Computed values

Calculations on orthorhombic rubidium fluoroborate with HSE06, of the electrons alone, at long wavelengths yield a linear birefringence of 0.002 and a refractive index n of 1.325. When it is measured, the refractive index is 1.333 (at 589 nm).
Calculations on BaCdSbF (space group P4/nmm) with HSEsol, of the electrons alone, at long wavelengths yield a linear birefringence of 0.680 and a refractive index n of 2.808.
With r2SCANh, of the electrons alone, at long wavelengths, we obtain for La2O2(SO4) (lanthanum oxysulphate) (space group C2/c) a linear birefringence of 0.069 and a refractive index n of 1.857.
With PBE0, of the electrons alone, at long wavelengths, we obtain for Sr4CaO5 (space group I4/m) a linear birefringence of 0.001 and a refractive index n of 1.831.
With PBE0, of the electrons alone, at long wavelengths, we obtain for TaSr2Na3O6 (space group Fddd) a linear birefringence of 0.067 and a refractive index n of 1.770.
Calculations on AgF (space group Pm-3m) with PBE0, of the electrons alone, at long wavelengths yield a linear birefringence of 0.000 and a refractive index n of 1.937. As measured, AgF (Fm-3m) has a refractive index of 1.73.
With r2SCAN, of the electrons alone, at long wavelengths, we obtain for AlSiCN (space group P3m1) a linear birefringence of 0.005 and a refractive index n of 2.314.
With r2SCANh, of the electrons alone, at long wavelengths, we obtain for Ta6SrO16 (space group Cm) a linear birefringence of 0.222 and a refractive index n of 2.149.
With r2SCAN, of the electrons alone, at long wavelengths, we obtain for Ga3SiCN3 (space group Pmn2_1) a linear birefringence of 0.041 and a refractive index n of 2.376.
Calculations on PbTi2O6 (space group Pbcn) with HSE06, of the electrons alone, at long wavelengths yield a linear birefringence of 0.125 and a refractive index n of 2.398.
Calculations on 2H-CuAlO2 (space group P63/mmc) with r2SCANh, of the electrons alone, at long wavelengths yield a linear birefringence of 0.319 and a refractive index n of 2.199.
With HSE06, of the electrons alone, at long wavelengths, we obtain for Ba2PbTeO6 (space group C2/m) a linear birefringence of 0.035 and a refractive index n of 2.084.
With r2SCAN, of the electrons alone, at long wavelengths, we obtain for NbO5As (space group Cc) a linear birefringence of 0.127 and a refractive index n of 1.963.
Calculations on Dy12Ge5S28 (space group P1) with r2SCANh, of the electrons alone, at long wavelengths yield a linear birefringence of 0.036 and a refractive index n of 2.566.
With HSE06, on the structure from r2SCAN+U, of the electrons alone, at long wavelengths, we obtain for Cr3FeMn2O8 (space group R-3m) a linear birefringence of 0.022 and a refractive index n of 2.159.
Calculations on CaZrO3 (calcium zirconium trioxide) (space group R3c) with r2SCAN, of the electrons alone, at long wavelengths yield a linear birefringence of 0.040 and a refractive index n of 2.034. Experimentally, CaZrO3 (orthorhombic perovskite, Pnma) has a refractive index of 2.06 (at 589 nm, greatest principal value).
With HSEsol, of the electrons alone, at long wavelengths, we obtain for stannite CdCu2SiTe4 a linear birefringence of 0.049 and a refractive index n of 3.030.
With PBE0, of the electrons alone, at long wavelengths, we obtain for perovskite neodymium scandium oxide a linear birefringence of 0.048 and a refractive index n of 2.054. When NdScO3 (Pnma) is measured, the refractive index is 2.15 (film, ellipsometry at 400 nm).
Calculations on orthorhombic barium indium oxide with r2SCAN, of the electrons alone, at long wavelengths yield a linear birefringence of 0.082 and a refractive index n of 2.041.
With HSE06, on the structure from r2SCAN+U, of the electrons alone, at long wavelengths, we obtain for ZnFeRhO4 (space group Imma) a linear birefringence of 0.108 and a refractive index n of 2.288.
With r2SCAN, of the electrons alone, at long wavelengths, we obtain for HgLiI3 (space group Cmc2_1) a linear birefringence of 0.224 and a refractive index n of 2.176.
With r2SCAN, of the electrons alone, at long wavelengths, we obtain for Ba3Al3N5 (space group P-1) a linear birefringence of 0.179 and a refractive index n of 2.383.
With r2SCANh, of the electrons alone, at long wavelengths, we obtain for koechlinite (MoBi2O6) a linear birefringence of 0.093 and a refractive index n of 2.341.
With PBEsol+U, of the electrons alone, at long wavelengths, we obtain for ScNb2O6 (space group P21/c) a linear birefringence of 0.232 and a refractive index n of 2.622.
With HSEsol, of the electrons alone, at long wavelengths, we obtain for BeCu2SiTe4 (space group I-42m) a linear birefringence of 0.092 and a refractive index n of 2.991.
With PBE0, of the electrons alone, at long wavelengths, we obtain for Dy4CaBaO8 (space group Pmc2_1) a linear birefringence of 0.035 and a refractive index n of 1.943.
Calculations on VCa5O6 (space group C2/m) with HSE06, on the structure from r2SCAN, of the electrons alone, at long wavelengths yield a linear birefringence of 0.004 and a refractive index n of 1.915.
With HSE06, of the electrons alone, at long wavelengths, we obtain for Nb6Sr14O29 (space group P1) a linear birefringence of 0.031 and a refractive index n of 1.866.
Calculations on orthorhombic perovskite yttrium orthoscandate with PBE0, of the electrons alone, at long wavelengths yield a linear birefringence of 0.047 and a refractive index n of 2.014.
Calculations on SnTb2Se4 (space group P2/m) with HSE06, of the electrons alone, at long wavelengths yield a linear birefringence of 0.133 and a refractive index n of 2.786.
Calculations on Mo3InMn2Se8 (space group R-3m) with HSE06, on the structure from r2SCAN, of the electrons alone, at long wavelengths yield a linear birefringence of 0.001 and a refractive index n of 2.899.
Calculations on ZrPbO4 (space group I4_1/a) with PBE0, of the electrons alone, at long wavelengths yield a linear birefringence of 0.171 and a refractive index n of 2.289.